Simulation summary

Q: What does PBEsol give for InN4ScY2 (P4/mmm) (biaxially strained by -1% in the (001) plane) (remark: without LO-TO splitting)?
A: The maximum zone-center phonon frequency (no LO-TO splitting) is 484 1/cm.

When AgI2Tl (I4/mcm) at ambient pressure is measured, the volume is 33.30 Å³/atom (diffraction).
Q: What does PBEsol give for AgI2Tl (I4/mcm) (at p = 4 GPa)?
A: The cell volume per atom is 28.2 A^3/atom.

When GeS2 (phase not stated) is measured, the band gap is 3.4 eV.
Q: What does HSE06 give for GeS2 (Pna21)?
A: The calculated band gap is 3.50 eV.

Task: estimate the HSE06+D3 result for BiGaO2S (P4mm).
Answer: cell volume per atom 15.9 A^3/atom